Calculated properties

## tetragonal PtCd₂Zn intermetallic in P4/mmm, tetragonal, -2% strain applied along the [001] axis
PBE results
average DOS within approximately ±0.2 eV of the Fermi level: 0.340 states/eV per atom
avg. Fermi velocity vF: 9.757 10⁵ m/s

## monoclinic copper chromium oxide CuCrO₂ in C2/m, monoclinic, +1.6% strain applied along the [001] axis
PBEsol results
electron effective mass m*: 0.91 m0

## trigonal SnSi₅C₆ in P3m1, trigonal, P = 1.5 GPa
PBEsol results
ΔV/V0: -0.729 %

## trigonal potassium thallium bromide KTlBr₂ in P-3m1, trigonal
MACE-MPA-0 (machine-learned potential) results
Hill shear modulus: 6.08 GPa
Hill-averaged Young's modulus: 16.60 GPa
elastic stiffness constant C11: 26.39 GPa
elastic stiffness constant C12: 20.08 GPa
elastic stiffness constant C13: 14.93 GPa
elastic stiffness constant C33: 31.64 GPa

## cubic Ga₄SbP₃ in P-43m, cubic, lattice parameters set to Al₄SbP₃ values
HSE06 results
calculated lowest direct band-gap energy E_dir: 1.104 eV

## tetragonal barium titanium hafnium oxide BaTi₂HfO₆ in P4/mmm, tetragonal
HSE06 results
calculated electronic band gap: 0.00 eV

## rhombohedral CaMgPI in R3m, rhombohedral
MACE-MPA-0+D3(BJ) (machine-learned potential) results
Hill shear modulus: 21.93 GPa
Hill-averaged Young's modulus: 57.03 GPa
elastic stiffness constant C11: 91.90 GPa
elastic stiffness constant C12: 32.43 GPa
elastic stiffness constant C13: 26.11 GPa
elastic stiffness constant C33: 77.71 GPa

## cubic barium zirconium titanium oxide Ba₂ZrTiO₆ in Fm-3m, cubic
AM05 results
hole effective mass (harmonic mean over directions): 1.145 m0

## ferroelectric LiTaO₃
r²SCAN results
electron effective mass m*: 1.09 m0

## monoclinic BiSbTe₃ in Cm, monoclinic, Cm configuration, 48% heteroatomic pairs
PET-OMat-S+D3(BJ) (machine-learned potential) results
energy relative to the Cm ordering with 41% unlike pairs: 1.418 meV per atom

## tetragonal Li₂PbGeS₄ in I-4, tetragonal
HSE06@PBE results
calculated electronic band gap: 2.01 eV
experiment: Li2PbGeS4 (I-42m): band gap 2.41 eV

## monoclinic scandium indium gallium nitride ScInGaN₃ in Cm, monoclinic, +1.6% (100) biaxial strain
PBE results
calculated lowest direct band-gap energy E_dir: 1.423 eV

## trigonal Au₂In₆Sn intermetallic in P-3m1, trigonal, P-3m1 configuration, 17% heteroatomic pairs
PBEsol results
remark: doubtful
average DOS within approximately ±0.4 eV of the Fermi level: 0.330 states/eV per atom

## fcc Nb
PBE results
average DOS within approximately ±0.2 eV of the Fermi level: 1.473 states/eV per atom
avg. Fermi velocity vF: 5.210 10⁵ m/s

## MgLa2O4 in I4/mmm, +1.6% biaxial strain in the (001) plane
LAK results
electron effective mass m*: 0.58 m0

## 2H-WSe₂, +3% [11-20] uniaxial strain, lateral dimensions fixed
LDA results
min. optical phonon freq. at Γ (imag. as negative): 25.68 cm⁻¹

## orthorhombic hafnium zirconium oxide HfZr₃O₈ in C222, orthorhombic, +2.25% (001) biaxial strain
HSE06 results
calculated lowest direct band-gap energy E_dir: 5.698 eV

## InPbSe in R-3m
LDA results
remark: doubtful: it relaxed to a cell whose proportions differ from the given one's by over 8%
calculated electronic band gap: 0.00 eV

## cubic KBaTiBiO₆ in F-43m, cubic, P = 12 GPa
PBE results
cell length a: 8.031 Å
ρ_calc: 6.787 g/cm3
average nearest-neighbor distance: 2.133 Å
average distance from the K site to its 12 nearest neighbors: 2.840 Å

## tetragonal lanthanum lutetium aluminum oxide LaLuAl₂O₆ in I-42m, tetragonal, -0.75% (001) biaxial strain
PBE results
electron effective mass m*: 0.75 m0

## monoclinic cadmium mercury zinc sulfide Cd₂HgZnS₄ in Cm, monoclinic
PBEsol results
calculated lowest direct band-gap energy E_dir: 0.343 eV

## defect chalcopyrite CdGa₂Se₄, +3% (001) biaxial strain
PET-OMAD-S (machine-learned potential) results
mean atomic volume: 25.9 Å³ per atom
experiment: unstrained CdGa2Se4 (I-4): volume 25.28 Å³/atom (diffraction)

## orthorhombic Lu₂In₃Al₃ intermetallic in Pmm2, orthorhombic
WC results
formation energy: -0.36 eV/atom

## monoclinic sodium lithium carbide NaLiC₂ in C2/c, monoclinic, +0.75% (001) biaxial strain
PBE results
mean atomic volume: 15.2 Å³ per atom

## cubic SrCl₂, relaxed from the fluorite structure
PBE+D3(BJ) results
mean atomic volume: 28.4 Å³ per atom
experiment: volume 28.30 Å³/atom (diffraction)

## Ge3Si7 in I-4m2
PBEsol results
mean atomic volume: 20.8 Å³ per atom

## tetragonal indium gallium scandium antimonide InGaScSb₃ in I4mm, tetragonal
r²SCAN results
average DOS within approximately ±0.2 eV of the Fermi level: 0.438 states/eV per atom

## monoclinic nickel palladium silicide NiPdSi₂ in P2₁/m, monoclinic
PBE results
average distance from the Ni site to its 10 nearest neighbors: 2.554 Å

## tetragonal cobalt platinum silicide Co₂Pt₃Si₁₀ in I4/mmm, tetragonal
SevenNet-l3i5 (machine-learned potential) results
formation energy: -0.49 eV/atom

## cubic potassium tungsten sulfide K₃W₄S₁₂ in Im-3m, cubic, P = 8 GPa
r²SCAN results
mean atomic volume: 20.7 Å³ per atom

## rhombohedral bismuth scandium oxide BiScO₃ in R3c, rhombohedral
PBE results
mean atomic volume: 14.1 Å³ per atom
experiment: BiScO3 (C2): volume 13.73 Å³/atom (diffraction)

## orthorhombic Ca₂CdGeO₅ in Pmm2, orthorhombic, [100]–[001] shear strain: +3%
PET-OMAD-S (machine-learned potential) results
strain energy per atom: 0.420 meV per atom
shear component of the stress tensor: 0.210 GPa